Computed values

FeNiPt2 in P4/mmm
functional: r²SCAN
energy of formation: -0.3 eV/atom

KLaO2 in R-3m
functional: HSE06
theoretical least direct gap: 5.23 eV
theoretical band gap with spin-orbit coupling: 5.15 eV

delta-tungsten trioxide
functional: r²SCAN
bulk modulus: 42 GPa
expt.: WO3 (P21/c): bulk modulus = 27 GPa

NaZnGe in Imm2
functional: r²SCAN
volume: 19 Å³/atom

Ag2In2S5Zn in C2221
functional: r²SCAN
shear modulus: 18 GPa
Young's modulus: 49 GPa

(100) BiO5SrV surface in P-1
functional: GGA-PBEsol
surface energy: 0.5 J/m2

BaBi2O6 in P-31m
functional: HSE06
theoretical least direct gap: 2.85 eV
theoretical band gap with spin-orbit coupling: 2.84 eV
expt.: optical gap = 2.6 eV (diffuse reflectance), band gap = 2.6 eV (powder, 295 K, diffuse reflectance)

ordered MgTe0.25Se0.5S0.25 in P-4m2, Sb_Se center
functional: the study of a defect (r²SCAN+rVV10, along one configuration coordinate)
width of the defect's emission band at half its height, at 300 K: 0.39 eV
defect's Huang-Rhys factor: 15.5

neodymium hexaboride in Pm-3m
functional: r²SCAN
remark: 4f moments left out
net moment: 0.0 μB/atom

(10-14) SiTeY2 surface in R-3m
functional: the study of adsorption in HSE06 (starting from r²SCAN+rVV10's structures)
remark: at this coverage
adsorption energy of O by HSE06: -1.22 eV
adsorption energy of O less that of S by HSE06: 0.63 eV

(11-20) InRu4Zr3 surface in R-3m
functional: PET-MAD
adsorption energy of whole H2O by a learned potential, which relaxed the structures: -1.01 eV

AuNi2Pr2 in Cmmm
functional: r²SCAN
density: 9.48 g/cm³
energy above competing phases: 11 meV/atom
states at Fermi level: 0.78 per eV per atom

MnMoV6 in P4/mmm
functional: r²SCAN
bulk modulus: 147 GPa

Ho3Te2Tl in Immm
functional: RPBE
adsorption energy of H by RPBE: -0.13 eV

CaF6Ge in Fm-3m
functional: r²SCAN+rVV10
energy of formation: -3.3 eV/atom

Ni2Te in P-3m1
functional: LDA
net moment: 0.0 μB/atom